Simulation summary

According to r2SCAN+rVV10, orthorhombic Cs2RbBiO4 (Pmmn) has a volume of 25.2 Å^3/atom.

According to r2SCAN+rVV10, tetragonal CaCuTeF (P4/nmm) has a volume of 18.5 Å^3/atom.

According to r2SCAN+rVV10, cubic BaTl6Bi (Fm-3m) has a volume of 31.0 Å^3/atom.

At the GGA-PBEsol level, hexagonal HfNbN2 (P63/mmc) shows a volume of 10.9 Å^3/atom.

According to r2SCAN meta-GGA, ScZrRhPd (F-43m) has a volume of 17.7 Å^3/atom.

At the r2SCAN meta-GGA level, cubic Ba2OsH6 (Fm-3m) shows a volume of 14.5 Å^3/atom.

At the r2SCAN meta-GGA level, hexagonal Th3PdBe2Al3 (P-62m) shows a volume of 20.4 Å^3/atom.

At the r2SCAN meta-GGA level, orthorhombic TiGe2 (Cmcm) shows a volume of 16.1 Å^3/atom. In the lab, TiGe2 (Fddd) shows a volume of 15.97 Å³/atom (diffraction).

According to r2SCAN meta-GGA, hexagonal MoTcP2 (P-6m2) has a volume of 14.2 Å^3/atom.

According to r2SCAN meta-GGA, monoclinic DySc(BO3)2 (C2) has a volume of 11.2 Å^3/atom.

At the r2SCAN+rVV10 level, orthorhombic CsLiTlAsO4 (Cmc21) shows a volume of 17.4 Å^3/atom.

At the GGA-PBEsol level, trigonal Pd2TiTe2 (P-3m1) shows a volume of 22.7 Å^3/atom.

At the r2SCAN meta-GGA level, monoclinic ordered Cs0.5Rb0.5ScO2 (Pm) shows a volume of 15.5 Å^3/atom.

At the r2SCAN meta-GGA level, rhombohedral Zr4GaC3 (R-3m) shows a volume of 15.0 Å^3/atom.

At the r2SCAN+rVV10 level, monoclinic SrCrMoS4 (Pm) shows a volume of 21.4 Å^3/atom.

According to r2SCAN meta-GGA, LaIrC2 (Amm2) has a volume of 15.2 Å^3/atom.

According to r2SCAN+rVV10, rhombohedral NaN3 (R-3m) has a volume of 14.0 Å^3/atom.

According to r2SCAN+rVV10, Rb8Ag2PbBi5 (P1) has a volume of 40.8 Å^3/atom.

At the r2SCAN+rVV10 level, NiAs-type ZrTe shows a volume of 23.8 Å^3/atom. In the lab, it shows a volume of 22.75 Å³/atom (diffraction).

At the r2SCAN+rVV10 level, trigonal In3Bi2 (P-3m1) shows a volume of 32.0 Å^3/atom.

According to r2SCAN+rVV10, orthorhombic Cs2TaO3F (Cmmm) has a volume of 18.0 Å^3/atom.

According to r2SCAN meta-GGA, orthorhombic Cu2Au (Pnma) has a volume of 13.6 Å^3/atom.

According to r2SCAN meta-GGA, orthorhombic ZrIrSn (Pnma) has a volume of 19.6 Å^3/atom. Experiment gives ZrIrSn (P-62m) a volume of 18.88 Å³/atom (diffraction).

According to r2SCAN+rVV10, orthorhombic Cu2ZnSnS4 (Pmn21) has a volume of 19.6 Å^3/atom. In the lab, Cu2ZnSnS4 (I-4) shows a volume of 20.02 Å³/atom (293 K, diffraction).